Calculated properties

We ran DFT-PBEsol on a neutral missing C atom (site 2 of 3) in ordered Hf₀.₈Zr₀.₂C (R3̄m) (30-atom simulation cell) and found that its average outward displacement of the defect's nearest neighbors is 0.098 Å and its largest displacement of a host atom is 0.101 Å.
When a nanosheet of Bi2 S1 Se2 (R3̄m) (2-layer stack) is calculated with r2SCAN+rVV10, the ionization potential (IP) is 5.82 eV.
When a neutral Sc vacancy (site 2 of 2) in ScInN2 (P-1) (24-atom cell, from the pure elements) is calculated with DFT-PBEsol (remark: doubtful: it relaxed to a cell whose proportions differ from the given one's by over 8%), the defect formation enthalpy ΔH_f is 9.24 eV.
When Ge2 S6 Si1 (C2) is calculated with DFT-PBEsol, the computed electronic band gap is 1.58 eV.
When wurtzite cadmium(II) telluride (P6₃mc) is calculated with BLYP, the computed minimum direct energy gap is 0.577 eV. Experimentally, CdTe (P63mc) has a band gap of 1.47 eV (film, UV-Vis absorption).
When a nanosheet of Ge2 Si1 (I4/mmm) (3-layer stack) is calculated with DFT (LDA), the work function is 4.71 eV.
When a neutral Ti-on-Pt antisite (next to 1 Ge, 3 Si and 4 Ti) in ordered TiPtGe₀.₅Si₀.₅ (R3m) (24-atom simulation cell) is calculated with TASK (remark: doubtful: the moment doesn't fit the electron count, so bands are partly filled on this k-mesh), the total magnetic moment per cell is 4.212 Bohr magnetons and the largest atomic spin magnetic moment is 1.110 Bohr magnetons.
We ran DFT-PBEsol on the (010) surface of PtPd5Si3 (Amm2) (16.7 Å film) and found that its work function is 4.79 eV.
When a sheet of 2H-MoTe2 (P63/mmc) (2 layers) is calculated with HSE06@PBE, the computed electronic band gap is 1.37 eV. Measurements on MoTe2 (P63/mmc) find an optical gap of 1.07 eV (film, 2 layers, room-temperature photoluminescence).
When Sr2PbO4-type cadmium orthostannate(010) (10.0-Å-thick slab) is calculated with PBE+D3(BJ), the ionization potential (IP) is 5.88 eV.
We ran DFT-PBEsol on Cl1 Cs1 I1 Tl1(110) (P4mm) (10.3-Å-thick slab) and found that its surface energy per unit area is 0.09 J m⁻².
We ran DFT-PBE on ordered Ta₀.₅Nb₀.₅C (P6̄m2) and found that its a is 3.144 Å and its c lattice constant is 10.73 Å.